Calculated properties

r²SCAN run on Co₆NiPt (space group Fm-3m) finished: mean atomic volume = 11.5 Å^3/atom
r2SCAN+rVV10 run on Zr2IBr3 (space group Pm) finished: mean atomic volume = 27.6 Å^3/atom
r²SCAN run on TiSi₅O₁₂ (space group I222) finished: mean atomic volume = 13.6 Å^3/atom
r²SCAN run on BaRh2GeAs (space group I4mm) finished: mean atomic volume = 21.6 Å^3/atom
r²SCAN run on RbPaS₃ (space group Cmcm) finished: mean atomic volume = 28.8 Å^3/atom
PBE run on RbTmS₂ (space group R-3m) finished: mean atomic volume = 26.9 Å^3/atom; vs experiment: volume = 26.64 Å³/atom (293 K, diffraction)
r2SCAN+rVV10 run on Co₂TeO₆ (space group P312) finished: mean atomic volume = 10.0 Å^3/atom
r²SCAN run on Li₄CrMn₂P₃ (space group P4/nmm) finished: mean atomic volume = 15.0 Å^3/atom
PBE run on Ga₂AlS₃Cl₃ (space group Pmn2₁) finished: mean atomic volume = 28.2 Å^3/atom
rev-vdW-DF2 run on NHS₂F₆ (space group P1) finished: mean atomic volume = 14.8 Å^3/atom
r²SCAN run on NaBaCoFeO₄ (space group Pc) finished: mean atomic volume = 15.1 Å^3/atom
r2SCANh run on CaCdO₂ (space group P6₃/mmc) finished: mean atomic volume = 13.2 Å^3/atom
r²SCAN run on MnCoP (space group Pnma) finished: mean atomic volume = 11.3 Å^3/atom; vs experiment: volume = 11.64 Å³/atom (diffraction)
r2SCAN+U run on FeCrO₄ (space group I4₁md) finished: mean atomic volume = 9.7 Å^3/atom
r²SCAN run on LiTiTe₂ (space group P-3m1) finished: mean atomic volume = 23.9 Å^3/atom
PBE run on ScCrO₃ (space group R3c) finished: mean atomic volume = 10.7 Å^3/atom
r²SCAN run on SrCuSeF (space group P4/nmm) finished: mean atomic volume = 18.1 Å^3/atom; vs experiment: volume = 18.25 Å³/atom (diffraction)
r²SCAN run on AgTaS3 (space group Pmn21) finished: mean atomic volume = 18.4 Å^3/atom; vs experiment: AgTaS3 (Cmc21): volume = 18.39 Å³/atom (diffraction)
r2SCAN+rVV10 run on CsSc(SH)₄ (space group I-4) finished: mean atomic volume = 20.7 Å^3/atom
PBE run on tetragonal WO₃ (space group P4/ncc) finished: mean atomic volume = 14.2 Å^3/atom; vs experiment: volume = 13.74 Å³/atom (diffraction)
r²SCAN run on Tl₃ScF₆ (space group Fm-3m) finished: mean atomic volume = 19.5 Å^3/atom
r²SCAN run on CsRb₂LaF₆ (space group R3) finished: mean atomic volume = 23.5 Å^3/atom
PBE run on stannite Cu2CdSnSe4 (space group I-42m) finished: mean atomic volume = 25.4 Å^3/atom; vs experiment: volume = 24.26 Å³/atom (diffraction)
r2SCAN+U+rVV10 run on LaMoO₃ (space group Pnma) finished: mean atomic volume = 13.3 Å^3/atom